DFT results

MoSSe (space group P-6m2), -1.5% equibiaxial strain in (0001)
functional: PBE+D3(BJ)
cell volume per atom: 18.0 A^3/atom

sillimanite (Al2O5Si) (space group Pnma), -3% equibiaxial strain in (100)
functional: PBEsol
cell volume per atom: 10.2 A^3/atom
experiment: unstrained Al2O5Si (Pnma): volume 10.35 Å³/atom (diffraction)

NbSi2Ti (space group P-6m2)
functional: PET-MAD-S 1.6 (machine-learned potential)
formation enthalpy: -0.38 eV atom⁻¹

Br2Cs2F4Zr (space group P4/mmm), ε = +2% along [001], all other strain components zero
functional: SCAN
remark: doubtful
DOS at E_F: 0.424 states/eV per atom

BiGaO6Pb2 (space group P4/mmm), lattice fixed to that of Pb2GaVO6
functional: PBEsol
average nearest-neighbor distance: 2.043 angstrom
⟨d⟩ from the Bi site to its 6 NNs: 1.958 angstrom

ReV2W (space group Fm-3m)
functional: PBEsol
elastic constant C44: 107.8 GPa
Poisson's ratio (Voigt–Reuss–Hill average): 0.310
polycrystalline longitudinal elastic wave velocity v_l: 5.660 km s⁻¹
polycrystalline transverse sound velocity: 2.968 km s⁻¹
elastic Debye temperature θ_D: 411.8 K

GeBiSb3S7 (space group P3m1)
functional: rev-vdW-DF2
mass density: 5.035 g/cm^3
average nearest-neighbor distance: 2.719 angstrom
length of lattice vector a: 3.925 angstrom
cell parameter along the c axis: 21.54 angstrom
d_avg (S site to first-shell neighbours): 2.792 angstrom

Ti2IrNiSi2 (space group Pmn21), +1.5% biaxial strain in the (100) plane
functional: CHGNet 0.3.0 (machine-learned potential)
cell volume per atom: 14.1 A^3/atom

cubic BaFeO3 (space group Pm-3m)
functional: PBEsol
cell volume per atom: 11.8 A^3/atom
experiment: BaFeO3 (R3m): volume 13.08 Å³/atom (293 K, diffraction)

CN4Ti5 (space group R-3m)
functional: PET-OMat-S (machine-learned potential)
cell volume per atom: 9.7 A^3/atom

1T-TaS2 (space group P-3m1), at 2 GPa
functional: PBE+D3(BJ)
ρ_0λ within the basal plane: 9.695 10⁻¹⁶ Ω m²
ρλ product along [001]: 27.98 10⁻¹⁶ Ω m²

AsGa2InSb2 (space group I-4m2), [100] axis strained uniaxially by +1%
functional: PBEsol
cell volume per atom: 28.5 A^3/atom